DFT results

Within TPSSh, La2GeBr2 in P-3m1 (shear strain of +2.25% between the [1-100] and [11-20] directions) is found to have a computed band gap of 0.66 eV.
Within DFT-PBEsol, Pb3MgSe4 in R-3m (+1.5% uniaxial strain along [1-100], other dimensions held) is found to have an energy relative to the unstrained cell of 1.526 meV/atom and a uniaxial stress, positive in tension of 1.255 GPa.
antiperovskite SnBa3O in Pm-3m ((001) in-plane biaxial strain of +3%, no out-of-plane cell relaxation) was studied in SCAN+rVV10, where its energy relative to the unstrained cell equals 17.39 meV/atom and its mean in-plane stress, positive in tension equals 2.675 GPa.
zincblende magnesium telluride was studied in revPBE0, where its computed smallest direct gap equals 4.037 eV and its median energy of the optical transitions equals 6.506 eV. Experimentally, MgTe (F-43m) has a band gap of 3.4 eV (zincblende, direct, low temperature).
Within DFT-r2SCAN, BaZrN2 in R-3m is found to have an elastic constant C33 of 355.5 GPa, an elastic constant C44 of 76.79 GPa, a Poisson's ratio (Hill average) of 0.238, a longitudinal speed of sound in a polycrystal of 6.396 km/s, a transverse speed of sound in a polycrystal of 3.749 km/s and an elastic Debye temperature of 491.9 K.
Within DFT-HSE06, Pt2K2RbCsTe4 in C2 (+1% (010) biaxial strain) is found to have a lattice constant a of 9.215 Å, a lattice constant b of 10.70 Å, a lattice constant c of 8.114 Å, a density of 5.538 g/cm³, a mean distance to the nearest neighbour of 3.044 Å and a shortest distance from Pt to its first shell of neighbours of 2.653 Å.
Within SevenNet-l3i5 (machine-learned potential), Cu4AgIr3 in Pmm2 is found to have a lowest optical phonon at the zone centre (negative if imaginary) of 64.97 cm⁻¹.
PtFeHf2Sb2 in I-42d was studied in MACE-MPA-0 (machine-learned potential), where its lowest optical phonon at the zone centre (negative if imaginary) equals 58.07 cm⁻¹.
Within SevenNet-0+D3(BJ) (machine-learned potential), α-carbon monoxide (-3.6% strain along the [001] axis, no transverse cell relaxation) is found to have an energy relative to the unstrained cell of -1.551 meV/atom and a uniaxial stress, positive in tension of -0.461 GPa.
Within SG4, Hg4ZnSe2Te3 in I-4m2 (remark: without LO-TO splitting) is found to have a highest zone-center phonon of 181 cm⁻¹.
Within r2SCAN+D3(BJ), ZrS3 (zirconium trisulfide) in Cmcm (at 4.5 GPa) is found to have a volume of 19.5 Å³ per atom.
Be2Mg3SSe4 in I-4m2 was studied in DFT-PBEsol, where its lowest optical phonon at the zone centre (negative if imaginary) equals 42.17 cm⁻¹.
Within DFT-HSE06, PtCoTi6 in I4/mmm is found to have a volume of 15.5 Å³ per atom.
Within DFT-r2SCAN, InAl3La4 in C2/m is found to have an elastic Debye temperature of 268.8 K.
Al4Co5Fe in P4/mmm was studied in PBEsol+SOC, where its magnetic moment equals 0.52 μB per atom.
ZnGeO3 in Pnma was studied in r2SCAN+D3(BJ), where its electron effective mass equals 0.25 electron masses.
Within HISS, Cr2O3 (chromia) in Immm (↑↑↓ spin order) is found to have a largest spin moment on one atom of 2.445 μB and an energy relative to the parallel start of -20.22 meV per Cr atom. Experiment gives Cr2O3 (R-3c) an ordered moment of 2.48 μB (for Cr, by spherical neutron polarimetry).
C8H6O4 in P-1 was studied in HSE06+D3(BJ), where its computed smallest direct gap equals 3.807 eV.
HfYGe in P4/nmm (fixed YTiGe cell) was studied in optB88-vdW, where its density of states within about 0.2 eV of the Fermi level equals 0.803 states/eV per atom.
Within DFT-r2SCAN, Ag5Li3 in P4/mmm (at 3 GPa) is found to have a volume of 16.4 Å³ per atom.
Y4AsC2Se in P2/m was studied in PET-MAD-S 1.6 (machine-learned potential), where its formation energy equals -1.18 eV per atom.
Pd2TeSeS2 in P1 (P1-ordered, unlike-pair fraction 44%) was studied in DFT-r2SCAN (remark: doubtful: it includes the strain energy of another functional's geometry), where its energy relative to the P21 order equals -5.994 meV/atom.
Within DFT (LDA), Al7Ti in Fm-3m is found to have a volume of 15.4 Å³ per atom.
Within SevenNet-0 (machine-learned potential), CuAgHgSnTe4 in I-4 is found to have an elastic constant C44 of 11.68 GPa, a Poisson's ratio (Hill average) of 0.399, a longitudinal speed of sound in a polycrystal of 2.873 km/s, a transverse speed of sound in a polycrystal of 1.178 km/s and an elastic Debye temperature of 123.8 K.